DFT results

LaLuMgSe4 (space group I4mm) was studied in MACE-MPA-0 (machine-learned potential), where its volume equals 26.1 Å³/atom.

Within PET-OMAD-S (machine-learned potential), C4MoTa2V (space group R-3m) (+1.5% equibiaxial strain in (0001)) is found to have a volume of 10.4 Å³/atom.

La2Si2O7 (space group Fd-3m) (-0.8% uniaxial strain along [001]) was studied in r²SCAN+rVV10, where its volume equals 11.2 Å³/atom. As measured, unstrained La2Si2O7 (P-1) has a volume of 13.17 Å³/atom (diffraction).

B2O7PbSc2 (space group R32) was studied in r²SCAN+rVV10, where its volume equals 16.6 Å³/atom.

KLaRu2O6 (space group Imm2) was studied in r2SCAN meta-GGA, where its volume equals 12.2 Å³/atom.

Within PBE+D3(BJ), ordered Cd0.5Hg0.5S0.5Se0.5 (space group P3m1) is found to have a volume of 27.3 Å³/atom.

Ba2TiPbO6 (space group Fm-3m) was studied in DFT (PBEsol), where its volume equals 13.9 Å³/atom.

Within GFN1-xTB (tight binding), AlAs3Ga2 (space group Imm2) (-0.8% equibiaxial strain in (001)) is found to have a volume of 23.0 Å³/atom.

Ruddlesden-Popper strontium orthotitanate (-1% [100] uniaxial strain) was studied in PET-OMat-S (machine-learned potential), where its volume equals 13.9 Å³/atom. Measurements on unstrained Sr2TiO4 (I4/mmm) find a volume of 13.58 Å³/atom (diffraction).

CrS4V (space group P2/m) (+1% equibiaxial strain in (001)) was studied in PBE+D3(BJ), where its volume equals 16.3 Å³/atom.

Within PET-OMAD-S+D3(BJ) (machine-learned potential), AsSb3Se3 (space group R3m) is found to have a volume of 25.9 Å³/atom.

Within PBE+D3(BJ), SbBNAs (space group R3m) is found to have a volume of 16.5 Å³/atom.

Within DFT (PBEsol), Ag2Cu7Pd3 (space group P-4m2) is found to have a volume of 13.1 Å³/atom.

Within DFT-LDA, MgSnS2 (space group P4/nmm) (at 2 GPa) (remark: doubtful: the cell isn't fully relaxed) is found to have a volume of 21.4 Å³/atom.

Within PBE+D3(BJ), stishovite (silica) is found to have a volume of 7.9 Å³/atom. Experimentally, it has a volume of 7.77 Å³/atom (300 K, diffraction).

Cs2FeGaS4 (space group C2) was studied in DFT-LDA, where its volume equals 27.3 Å³/atom.

Within DFT (PBEsol), LiO13Ti8 (space group R-3) is found to have a volume of 10.7 Å³/atom.

AlBN2 (space group P3m1) (under 2 GPa pressure) was studied in PET-OMat-S (machine-learned potential), where its volume equals 8.3 Å³/atom.

Within PET-OMAD-S (machine-learned potential), Bi2Ni3Sn2 (space group C2/m) is found to have a volume of 18.9 Å³/atom.

ordered Hf1.5Ti0.5AlC (space group P-3m1) (P-3m1 configuration, 0% heteroatomic pairs) was studied in DFT (PBEsol), where its volume equals 15.6 Å³/atom.

Be12Co (space group I4/mmm) (-1% equibiaxial strain in (001)) was studied in PET-OMat-S (machine-learned potential), where its volume equals 7.9 Å³/atom.

Within DFT (PBEsol), Ag5Al3Sb4 (space group Pmm2) is found to have a volume of 20.6 Å³/atom.

Within DFT-LDA, hexagonal nickel selenide (space group P6_3/mmc) is found to have a volume of 14.3 Å³/atom. Measurements on it find a volume of 15.51 Å³/atom (diffraction).

Ir2Si2Y (space group I4/mmm) was studied in DFT-LDA, where its volume equals 15.8 Å³/atom. Measurements on Ir2Si2Y (P4/nmm) find a volume of 16.12 Å³/atom (293 K, diffraction).